Calculated properties

PBEsol+D3 predicts that tetragonal Hg3S2Se (P-4m2) (P-4m2 ordered phase, 22% dissimilar pairs) has a calculated energy band gap of 0.00 eV.
r2SCAN+rVV10 gives monoclinic SbAlO3 (Cm) a calculated energy band gap of 2.91 eV.
vdW-DF3-opt2 predicts that Rb3Cs3Cd6AsP5 (P31m) (-2.25% uniaxial strain along [1-100]) has a calculated energy band gap of 0.00 eV.
PBEsol gives Ti6InGaN2 (P4/mmm) a calculated energy band gap of 0.00 eV.
HSE06 predicts that rhombohedral HgCd4SSe4 (R3m) (lattice parameters set to HgZn4SSe4 values) has a calculated energy band gap of 1.32 eV.
rev-vdW-DF2 predicts that orthorhombic Al3B4N4P3 (Imm2) has a calculated energy band gap of 0.00 eV.
As measured, Xe (Fm-3m) has an optical gap of 8.37 eV (n=1 exciton in vacuum-ultraviolet absorption). r2SCAN+D3(BJ) gives Xe (P63/mmc) a calculated energy band gap of 6.94 eV.
PBEsol+DMFT predicts that CaNi2Sb2 (I4/mmm) (on the lattice of SrNi2Sb2) has a calculated energy band gap of 0.00 eV.
r2SCAN+rVV10 gives tetragonal Ti5CuNi2 (P4/mmm) a calculated energy band gap of 0.00 eV.
GW (G0W0@r2SCAN) predicts that orthorhombic YAuOS (Cmme) has a calculated energy band gap of 0.90 eV.
HSE06 predicts that monoclinic Ca2Sc3Se6 (C2/m) has a calculated energy band gap of 0.00 eV.
PBEsol+DMFT predicts that BaVO3 (P-3m1) has a calculated energy band gap of 0.00 eV.
As measured, unstrained Bi2Sn2O7 (phase not stated) has an optical gap of 2.75 eV (Tauc plot, hydrothermal powder, UV-vis diffuse reflectance). M08-SO predicts that pyrochlore Bi2Sn2O7 (Fd-3m) (uniaxial strain ∥ [110]: -2%) has a calculated energy band gap of 6.22 eV.
PBEsol predicts that rhombohedral Pt4AsN7 (R3) has a calculated energy band gap of 0.31 eV.
PBEsol gives orthorhombic GeSi6C (Amm2) (uniaxial strain ∥ [001]: +0.75%) a calculated energy band gap of 0.00 eV.
vdW-DF2 predicts that orthorhombic Na2CuSbS4 (Amm2) (ε_biax = +1.5% in the (001) plane) has a calculated energy band gap of 0.00 eV.